First-principles data

compound	space group	system	theory	remark	result	measured
ordered ZrSiTe0.5Se0.5	P4mm	ε_biax = -2% in the (110) plane	HSE06	-	density of states within about 0.2 eV of the Fermi energy 0.077 states/eV per atom; energy difference ΔE with respect to the unstrained lattice 9.459 meV atom⁻¹; average in-plane stress (σxx + σyy)/2 (tensile > 0) -4.067 GPa	-
rock salt cadmium(II) selenide	-	ε_biax = +1% in the (001) plane	PBEsol	-	density of states within about 0.2 eV of the Fermi energy 0.306 states/eV per atom; average electron speed at the Fermi level 4.126 10⁵ m/s; energy difference ΔE with respect to the unstrained lattice 1.749 meV atom⁻¹; average in-plane stress (σxx + σyy)/2 (tensile > 0) 1.266 GPa	-
intermetallic HfTaMoRu	P4mm	-	MS0	-	density of states within about 0.2 eV of the Fermi energy 0.708 states/eV per atom; average electron speed at the Fermi level 4.318 10⁵ m/s	-
intermetallic ScZrIr2	P4/mmm	-	LDA	-	density of states within about 0.2 eV of the Fermi energy 0.518 states/eV per atom; average electron speed at the Fermi level 4.796 10⁵ m/s	-
iron arsenide (Fe3As2)	P-3m1	-	PBEsol	-	density of states within about 0.2 eV of the Fermi energy 1.077 states/eV per atom; spin polarization near EF -45.99 %; G_VRH 62.56 GPa; modulus of elasticity (Hill average) 166.9 GPa; c11 266.7 GPa; c12 125.0 GPa	-
intermetallic Pd3Ga	Pm-3m	-	r2SCAN	-	density of states within about 0.2 eV of the Fermi energy 0.839 states/eV per atom; average electron speed at the Fermi level 3.450 10⁵ m/s	-
vanadium palladium antimonide (V6PdSb)	Pm-3	-	WC	-	density of states within about 0.2 eV of the Fermi energy 1.574 states/eV per atom; spin polarization near EF -2.28 %; maximum local spin moment 0.265 μB	-
β-tungsten monoboride	Cmcm	uniaxial strain ε = -2.4% along [010]	r2SCAN	-	density of states within about 0.2 eV of the Fermi energy 0.359 states/eV per atom; average electron speed at the Fermi level 7.162 10⁵ m/s; energy difference ΔE with respect to the unstrained lattice 8.367 meV atom⁻¹; axial stress under uniaxial loading (tensile positive) -11.21 GPa	-
vanadium rhodium silicide (V6RhSi)	Pm-3	-	r2SCAN	-	density of states within about 0.2 eV of the Fermi energy 1.126 states/eV per atom	-
intermetallic Ti4Al	I4/m	constrained to the Zr4Al lattice	HISS	-	density of states within about 0.2 eV of the Fermi energy 0.595 states/eV per atom; spin polarization near EF -47.64 %; maximum local spin moment 1.082 μB	-
lanthanum gold silicide (LaAu2Si2)	I4/mmm	-	r2SCAN	-	density of states within about 0.2 eV of the Fermi energy 0.381 states/eV per atom; ħω_p (directional average) 5.331 eV; in-plane Drude plasma frequency 5.797 eV; c-axis unscreened plasma energy 4.247 eV; directionally averaged resistivity–mean free path product 14.17 10⁻¹⁶ Ω m²; ρλ figure of merit for basal-plane transport 12.19 10⁻¹⁶ Ω m²	-
Hf2TaCN	R3m	constrained to the Hf2ZrCN lattice	SCAN	-	density of states within about 0.2 eV of the Fermi energy 0.226 states/eV per atom	-
intermetallic TiCu3	Pm-3m	-	r2SCAN	-	density of states within about 0.2 eV of the Fermi energy 1.199 states/eV per atom; average electron speed at the Fermi level 2.742 10⁵ m/s; spin polarization near EF 41.90 %; maximum local spin moment 0.967 μB	-
Ti5C2N3	P-6m2	-	HSE06	-	density of states within about 0.2 eV of the Fermi energy 0.381 states/eV per atom	-
BaCaCuGa	R3m	-	LDA	-	density of states within about 0.2 eV of the Fermi energy 0.771 states/eV per atom; average electron speed at the Fermi level 3.041 10⁵ m/s	-
PdGeSe4	P2/m	-	LDA	-	density of states within about 0.2 eV of the Fermi energy 0.213 states/eV per atom	-
Mo2RuAl	P4mm	on the lattice of Mo2RuCu	HSE06	-	density of states within about 0.2 eV of the Fermi energy 0.517 states/eV per atom; average electron speed at the Fermi level 4.237 10⁵ m/s	-
ordered In1.5Al0.5Se3	R3	ε_biax = +1.5% in the (0001) plane	r2SCAN-L	-	density of states within about 0.2 eV of the Fermi energy 0.118 states/eV per atom	-
tantalum molybdenum silicide (Ta5MoSi2)	P-4m2	-	HSE12s+SOC	-	density of states within about 0.2 eV of the Fermi energy 0.747 states/eV per atom	-
intermetallic AuZn	P213	-	r2SCAN+SOC	doubtful: the k-mesh, or the interpolation on it, may be too coarse	density of states within about 0.2 eV of the Fermi energy 0.234 states/eV per atom	-
strontium manganese oxide (Sr2MnO3)	Immm	-	LDA	-	density of states within about 0.2 eV of the Fermi energy 0.197 states/eV per atom; spin polarization near EF -28.07 %; maximum local spin moment 3.086 μB	-
intermetallic La4RuZn	Cmmm	-	HSEsol	-	density of states within about 0.2 eV of the Fermi energy 1.199 states/eV per atom	-
YRuIr	Imma	+3% biaxial strain in the (001) plane, other dimensions held	r2SCAN+SOC	-	density of states within about 0.2 eV of the Fermi energy 0.997 states/eV per atom; energy difference ΔE with respect to the unstrained lattice 38.77 meV atom⁻¹; average in-plane stress (σxx + σyy)/2 (tensile > 0) 10.85 GPa	-
intermetallic YAuIn	P-62m	-	r2SCAN+rVV10+SOC	-	density of states within about 0.2 eV of the Fermi energy 0.334 states/eV per atom	-
intermetallic Nb5Mo3	P4/mmm	-	HSEsol+SOC	-	density of states within about 0.2 eV of the Fermi energy 0.625 states/eV per atom	-
intermetallic Pt2CoAl3	P4/mmm	uniaxial strain ε = -1.5% along [110]	HSE06	-	density of states within about 0.2 eV of the Fermi energy 0.214 states/eV per atom; energy difference ΔE with respect to the unstrained lattice 1.733 meV atom⁻¹; axial stress under uniaxial loading (tensile positive) -2.844 GPa	-
In5N2P2As	R3m	-	r2SCAN	-	density of states within about 0.2 eV of the Fermi energy 0.071 states/eV per atom	-
intermetallic ZrNbWPd	Immm	uniaxial strain ε = +1% along [010]	optB88-vdW	-	density of states within about 0.2 eV of the Fermi energy 0.804 states/eV per atom	-
TaCo2Al	Fm-3m	-1.5% uniaxial strain along [110]	mBEEF	-	density of states within about 0.2 eV of the Fermi energy 0.205 states/eV per atom; average electron speed at the Fermi level 4.921 10⁵ m/s; spin polarization near EF 100 %; maximum local spin moment 1.144 μB; energy difference ΔE with respect to the unstrained lattice 2.756 meV atom⁻¹; axial stress under uniaxial loading (tensile positive) -4.828 GPa	unstrained TaCo2Al (Fm-3m): ordered moment 0.75 μB (for Co)
vanadium nitride (V6N)	P-31m	constrained to the Mn6N lattice	PBEsol+SOC	-	density of states within about 0.2 eV of the Fermi energy 1.252 states/eV per atom	-
intermetallic TiNbVW	F-43m	ε_biax = -1.5% in the (001) plane	WC	-	density of states within about 0.2 eV of the Fermi energy 1.648 states/eV per atom; average electron speed at the Fermi level 3.846 10⁵ m/s	-
Sn2TaSe4Te2	C2/m	ε_biax = +0.5% in the (001) plane	r2SCAN+D3(BJ)	-	density of states within about 0.2 eV of the Fermi energy 0.311 states/eV per atom	-